First-principles data

compound & space group & case & measured & theory & remark & calculated largest energy gap near the Fermi level [eV] & calculated ε(lowest unoccupied) − ε(highest occupied) [eV] \\
\hline
rhombohedral lanthanum gallium oxide & - & Cr at the Ga position, 1 in 8 & undoped LaGaO3 (Pnma): band gap = 4.4 eV & DFT-PBEsol & - & 2.171 & 2.171 \\
CuF$_5$Zn & C2/c & - & - & r²SCAN+D4 & not the ground state & 3.761 & 0.303 \\